Simulation summary

Pd3Ag3Sn2 (Pmm2, No. 25) by PBEsol → atomic volume 16.7 Å³/atom
ZrCoSi (Pnma) by PBE → total magnetic moment per atom 0.00 μB/atom
VCo2Ge (Fm-3m, No. 225) by PBEsol → lattice parameter along the a axis 5.691 angstrom, density ρ 8.702 g cm⁻³, average nearest-neighbor distance ⟨dNN⟩ 2.464 angstrom, shortest bond length from Ge to its first coordination sphere 2.464 angstrom, longest Ge bond length in the first coordination shell 2.464 angstrom
WMo7N8 (P-6m2), +1.6% biaxial strain in the (0001) plane by rev-vdW-DF2 → average DOS within approximately ±0.4 eV of the Fermi level 0.426 states/eV per atom
NaAgH2O2 (Pma2, No. 28), (010) in-plane biaxial strain of +2.4% by vdW-DF-cx → electron effective mass m* 0.64 mₑ
Cd2MgZnTe4 (Aem2, No. 39) by PET-OMat-S (machine-learned potential) → aggregate shear-wave velocity VS 1.701 km s⁻¹, Debye characteristic temperature from elastic data 174.9 K
Mo2TeS3 (Cm, No. 8), uniaxial ε_[001] = +3%, ε⊥ = 0 by PBE+D3(BJ) → average nearest-neighbor distance ⟨dNN⟩ 2.461 angstrom, shortest bond length from Te to its first coordination sphere 2.706 angstrom, longest Te bond length in the first coordination shell 2.725 angstrom
Hf2V2Si3Ge (Pm, No. 6), at the lattice parameters of Ti2V2Si3Ge by LDA (VWN) → average DOS within approximately ±0.2 eV of the Fermi level 0.534 states/eV per atom
stannite Cu2CdSnSe4, (001) in-plane biaxial strain of -0.5% by r²SCAN → atomic volume 24.5 Å³/atom; vs measured: unstrained Cu2CdSnSe4 (I-42m): volume 24.26 Å³/atom (diffraction)
CdMnSe2 (Cm) by PBEsol0 → largest atomic spin magnetic moment 4.428 μB
Cu2ZnSnO4 (P-3m1), +1.5% biaxial strain in the (0001) plane by AM05 → average DOS within approximately ±0.2 eV of the Fermi level 0.585 states/eV per atom, largest atomic spin magnetic moment 0.000 μB
Y3Sc2InN6 (Cm), -1.5% biaxial strain in the (010) plane by PBEsol → reciprocal of the direction-averaged inverse hole effective mass 0.541 mₑ, E_strain 7.418 meV/atom, mean in-plane stress σ∥ (positive = tensile) -6.062 GPa
Li7Er2V3 (P2/m) by PBE → ΔHf 0.40 eV/atom
Al2S3 (R-3c) by HSE06@PBE → computed direct band gap 3.705 eV; vs measured: Al2S3 (P61): band gap 4.1 eV
Ba3Nb2SnO9 (Cmmm, No. 65) by PBE → average DOS within approximately ±0.4 eV of the Fermi level 0.240 states/eV per atom
Sn2Sb2O7 (P21/c) by PBE → ΔHf -0.98 eV/atom